{"compound": "ZrSiS", "space_group": "P4/nmm", "measured": "bulk modulus = 141 GPa (tetragonal PbFCl-type, high-pressure synchrotron XRD)", "method": "DFT-PBE", "bulk modulus B [GPa]": 126}
{"compound": "Ga2LaGe2", "space_group": "R-3m", "system": "no spin", "method": "DFT (r2SCAN)", "bulk modulus B [GPa]": 65}
{"compound": "OsRuGd", "space_group": "Imma", "method": "DFT (r2SCAN)", "bulk modulus B [GPa]": 174}
{"compound": "Au4Mg4Gd", "space_group": "I4/mmm", "method": "DFT (r2SCAN)", "bulk modulus B [GPa]": 79}
{"compound": "V2NiS4", "space_group": "C2/m", "method": "DFT-PBE", "bulk modulus B [GPa]": 101}
{"compound": "SrFeAsF", "space_group": "P4/nmm", "method": "DFT (r2SCAN)", "bulk modulus B [GPa]": 66}
{"compound": "IrOsCe", "space_group": "Imma", "method": "DFT (r2SCAN)", "bulk modulus B [GPa]": 212}
{"compound": "Re2MoB", "space_group": "Cmcm", "method": "DFT (r2SCAN)", "bulk modulus B [GPa]": 361}